[r²SCAN+rVV10] alpha-germanium selenide(100) (space group Pnma): surface energy per unit area = 0.25 J/m^2
[r2SCAN meta-GGA] Li2Ni3Co3TiO9 (space group P31m): mass density = 5.74 g/cc, cohesive energy = 5.11 eV/atom
[r²SCAN, from the Fermi surface] cubic Ti6Ni17Si7 (space group Fm-3m): mean plasma energy ħω_p = 1.84 eV
[r2SCAN meta-GGA] VMn2Co3Ge3 (space group Amm2): mass density = 7.82 g/cc, decomposition energy ΔE_d (compound minus competing phases) = 34 meV per atom, cohesive energy = 4.36 eV/atom, total DOS at the Fermi energy = 0.26 per eV per atom
[r2SCAN meta-GGA] hexagonal gallium(III) sulfide: calculated band gap E_g = 2.31 eV; vs measured: Ga2S3 (monoclinic, Cc): band gap 3.05 eV (single crystal, 300 K, thermoreflectance)
[r2SCAN meta-GGA] Ag2GaBO4 (space group I-4): mass density = 6.65 g/cc, decomposition energy ΔE_d (compound minus competing phases) = 77 meV per atom, cohesive energy = 4.74 eV/atom
[Boltzmann equation in PET-MAD, on a structure that the potential relaxed and DFT didn't] TlAgS2 (space group I-42d), temperature: 300: MLIP-BTE ⟨κ_lat⟩ at 300 K = 1.35 W/(m·K), lattice thermal conductivity (LTC) along the highest-LTC direction, MLFF-based BTE, 300 K = 1.43 W/(m·K), κ_L along the lowest-κ direction at 300 K (MLIP, BTE) = 1.31 W/(m·K), ratio of κ_L along the most conductive direction to that along the least conductive at 300 K (Boltzmann transport, ML interatomic potential) = 1.09, average lattice thermal conductivity without isotope scattering at 300 K from the Boltzmann transport equation with a machine-learned interatomic potential = 1.35 W/(m·K), avg. phonon linewidth/frequency (300 K, BTE, ML potential) = 3.60 %
[r2SCAN meta-GGA] hexagonal YZrB4 (space group P6/mmm): mass density = 5.55 g/cc, decomposition energy ΔE_d (compound minus competing phases) = -6 meV per atom, total DOS at the Fermi energy = 0.22 per eV per atom